ZrTi$_2$N$_3$ (zirconium titanium nitride) (P$\bar{3}$m1, No. 164), ε_[0001] = -0.75%, uniaxial / DFT-PBE / density of states within about 0.2 eV of the Fermi level 0.371 states/eV per atom / energy relative to the unstrained cell 0.634 meV/atom / uniaxial stress, positive in tension -2.636 GPa
ZnMgBr$_2$I$_2$ (Pmm2, No. 25) / vdW-DF-cx / mean electron mass 0.31 m_e
SnCdO2 (Cm) / SevenNet-l3i5 (machine-learned potential) (remark: doubtful: it includes the strain energy of another functional's geometry) / energy of formation -1.0 eV/atom
Ti$_2$CoNiGe$_2$ (titanium cobalt nickel germanide) (Pmn2$_1$, No. 31), under biaxial strain of +2.4% in the (001) plane / DFT-PBE / density of states within about 0.4 eV of the Fermi level 0.760 states/eV per atom / energy relative to the unstrained cell 11.25 meV/atom / mean in-plane stress, positive in tension 5.176 GPa
InBiCr$_2$O$_6$ (indium bismuth chromium oxide) (R3, No. 146) / PET-OMat-S (machine-learned potential) (remark: without LO-TO splitting) / top optical phonon 606 cm-1
Ba2AgAuBi2 (P-6m2), -2% uniaxial strain along [0001] / DFT (LDA) / lowest optical phonon at the zone centre (negative if imaginary) 15.97 cm⁻¹
Cu-Rh-Al compound CuRhAl (Pmmm, No. 47) / DFT (LDA) / density of states within about 0.2 eV of the Fermi level 0.378 states/eV per atom / mean Fermi velocity 7.120 10⁵ m/s
Cs$_2$GeCl$_3$I$_3$ (R3m, No. 160) / DFT-PBE (remark: doubtful: it includes the strain energy of another functional's geometry) / energy of formation -1.2 eV/atom
Sn3GeO4 (Cm) / rev-vdW-DF2 / energy of formation -1.3 eV/atom
Ca3Ni2O5 (Cm) / PBE+U / net moment 0.3 μB/atom
Ti-Nb-Ru compound TiNb$_3$Ru$_8$ (P$\bar{4}$m2, No. 115) / MACE-MPA-0 (machine-learned potential) / lowest optical phonon at the zone centre (negative if imaginary) -72.70 cm⁻¹
TlGaSeTe (P4mm, No. 99) / MACE-MPA-0 (machine-learned potential) / volume 27 Å³/atom
Sc$_3$InN$_4$ (scandium indium nitride) (C2/m, No. 12), under biaxial strain of -0.5% in the (001) plane / DFT-PBEsol / hole mass (harmonic mean over directions) 0.412 m_e / energy relative to the unstrained cell 0.906 meV/atom / mean in-plane stress, positive in tension -2.291 GPa
NaCl-type NaI / DFT-PBEsol / lattice constant a 6.392 Å / density 3.812 g/cm³ / mean distance to the nearest neighbour 3.196 Å / shortest distance from Na to its first shell of neighbours 3.196 Å / longest distance from Na to its first shell of neighbours 3.196 Å; vs measured: a = 6.47 Å (fcc, 298 K), density = 3.67 g/cm³
ZnTe (zinc telluride) / DFT-PBE (remark: doubtful) / static permittivity 12; vs measured: static permittivity = 10.4 (cubic, 300 K)
LiSbSe$_2$ (Cm, No. 8), under biaxial strain of +3% in the (001) plane / PET-OMAD-S (machine-learned potential) / volume 24 Å³/atom
LiInO$_2$ (lithium indium oxide) (P4/nmm, No. 129), under biaxial strain of -0.75% in the (001) plane / r²SCAN+D3(BJ) / computed smallest direct gap 1.656 eV
cubic perovskite YAlO$_3$, at 7.5 GPa / PBE0@PBE / computed band gap 5.5 eV
KCu$_4$As$_2$ (potassium copper arsenide) (R$\bar{3}$m, No. 166), under biaxial strain of +1.5% in the (0001) plane / DFT-PBE / strain normal to the (0001) plane -0.805 %
SnGeTe$_4$, sheet / DFT-PBE / energy of formation 0.0 eV/atom
orthorhombic FeB$_4$, at 5 GPa / DFT-PBE / computed band gap 0.0 eV; vs measured: FeB4 (Pnnm) at ambient pressure: band gap = 0 eV (a metal, no gap)
ZrNbSe$_4$ (zirconium niobium selenide) (P$\bar{3}$m1, No. 164) / PBE+D3(BJ) / volume 22 Å³/atom
Cu$_4$In$_3$GaO$_8$ (copper indium gallium oxide) (P2/m, No. 10), at 12 GPa / DFT-PBEsol (remark: doubtful) / hole mass (harmonic mean over directions) 2.679 m_e
A-type La$_2$O$_3$ / DFT-r2SCAN (remark: doubtful) / hole mass (harmonic mean over directions) 1.972 m_e